Calculated properties

Within DFT-PBEsol, CuCo4Ti5 [P4/mmm, No. 123] is found to have a magnetization M of 0.22 μ_B/atom.
VMgI4 [P2/m, No. 10] was studied in vdW-DF-cx, where its magnetization M equals 0.50 μ_B/atom.
Within DFT-HSE06, CrTaTi4Si4 [P3m1, No. 156] is found to have a magnetization M of 0.34 μ_B/atom.
Within DFT (LDA), L12 Pd3Fe ((110)-layered antiferromagnetic order) is found to have a magnetization M of 0.00 μ_B/atom. Experiment gives Pd3Fe (Pm-3m) a net moment of 1.1 μB/atom (reduced to 0 K, by magnetic induction measurements).
NiIrFeV [Pmmm, No. 47] was studied in DFT-PBEsol (remark: doubtful), where its magnetization M equals 0.40 μ_B/atom.
Within TASK, Ga4ZnMnO8 [F-43m, No. 216] is found to have a magnetization M of 0.36 μ_B/atom.
Pd3Fe7 [C2/m] (spins ferromagnetic) was studied in DFT-r2SCAN, where its magnetization M equals 2.18 μ_B/atom.
Within DFT-HSE06, MgCoAu2B [P4/mmm] (on the lattice of MgCoCu2B) is found to have a magnetization M of 0.29 μ_B/atom.
Within DFT-r2SCAN, RhFe4Cr [F-43m, No. 216] is found to have a magnetization M of 2.54 μ_B/atom.
Within DD-r2SCANH, MnRb3O4 [I-42m, No. 121] is found to have a magnetization M of 0.25 μ_B/atom.
CoLa [P63/mmc, No. 194] ((0001) in-plane biaxial strain of +1%, no out-of-plane cell relaxation) was studied in DFT (LDA) (remark: doubtful), where its magnetization M equals 0.25 μ_B/atom.
Within DFT (LDA), WVSTe3 [P3m1] (spins ferromagnetic) is found to have a magnetization M of 0.10 μ_B/atom.
L12 Sn3U was studied in DFT-HSE06 (remark: not the ground state; doubtful), where its magnetization M equals 0.65 μ_B/atom.
Al5Ni2Gd [Immm, No. 71] was studied in DFT-PBEsol, where its magnetization M equals 0.88 μ_B/atom.
Within BEEF-vdW, LiSmCu2P2 [P-3m1] is found to have a magnetization M of 0.89 μ_B/atom.
Co2CrSe4 [C2/m, No. 12] was studied in DFT-PBEsol, where its magnetization M equals 0.26 μ_B/atom.